Calculated properties

Task: estimate the r2SCAN+rVV10 result for CuScS$_2$ (copper scandium sulfide) (space group P3m1, trigonal).
Answer: formation energy -1.5 eV atom⁻¹

Q: What does r2SCAN+U+rVV10 give for V$_2$O$_5$ (vanadium oxide) (space group Cm, monoclinic)?
A: The atomic volume is 11 Å³ per atom.
Experimentally, V2O5 (Pmmn) has a volume of 12.91 Å³/atom (diffraction).

Task: estimate the r2SCAN+rVV10 result for Sr$_3$Nb$_2$O$_7$ (strontium niobium oxide) (space group I4/mmm, tetragonal).
Answer: formation energy -3.1 eV atom⁻¹

Task: estimate the DFT-r2SCAN result for Na$_2$Si$_{25}$C$_{24}$H$_{15}$I (space group P1, triclinic).
Answer: total magnetic moment per atom 0.0 μB/atom

Q: What does DFT-r2SCAN give for NaBi (space group P4/mmm)?
A: The total magnetic moment per atom is 0.0 μB/atom.

Task: estimate the r2SCAN+U result for Bi2NiO6 (space group P321).
Answer: density 8.42 g/cm3 and energy relative to competing phases 82 meV/atom

Q: What does DFT-r2SCAN give for the (001) surface of Ti$_2$MnAl intermetallic (space group Pmma, orthorhombic) (ISPIN = 1)?
A: The work function φ is 4.6 eV.

Q: What does DFT-r2SCAN give for Nb2Ni3Si (space group P63/mmc)?
A: The computed band gap is 0.0 eV.

Task: estimate the DFT-r2SCAN result for AgCuO$_2$ (silver copper oxide) (space group C2/m, monoclinic).
Answer: incompressibility 64 GPa
When AgCuO2 (C2/m) is measured, the bulk modulus is 118.2 GPa (high-pressure X-ray powder diffraction to 36 GPa).

Q: What does DFT-r2SCAN give for Nd$_5$NSe$_4$ (space group P$\bar{1}$, triclinic)?
A: The incompressibility is 80 GPa.

Q: What does DFT-r2SCAN give for interstitial H in HfAu3 (space group Pmmn)?
A: The single-atom hydrogen binding energy in the host is -0.79 eV, the relaxation volume of one H interstitial is 4.7 Å3 and the change in total magnetic moment of the cell on adding one H atom is 0.00 Bohr magnetons.

Task: estimate the r2SCAN+rVV10 result for ordered Mg$_{0.5}$Zn$_{0.5}$SnAs$_2$ (space group I$\bar{4}$, tetragonal).
Answer: shear modulus 29 GPa and tensile modulus 75 GPa